Neutral antisite germanium on the silicon sublattice (site 2 of 2) in ordered Ge0.75Si0.25 [P3m1] (32-atom supercell) was studied in mBJ, where its theoretical widest gap near the Fermi level equals 0.819 eV and its theoretical gap between filled and empty levels equals 0.819 eV.

Within SevenNet-0 (machine-learned potential), monoclinic O2Zr is found to have a volume of 12.2 Å³/atom. Measurements on it find a volume of 11.88 Å³/atom (diffraction).

B2 CuPd was studied in PET-OMat-S (machine-learned potential) (remark: doubtful: the cell and its end members may not have kept one structure), where its energy of mixing from Pd and Cu in the Fm-3m structure equals -129.3 meV/atom.

Within DFT (LDA), substitutional antimony on the selenium site in PtSe [P42/mmc] (1 of 16 replaced) (remark: doubtful: it includes the strain energy of another functional's geometry) is found to have a substitution energy of 0.98 eV.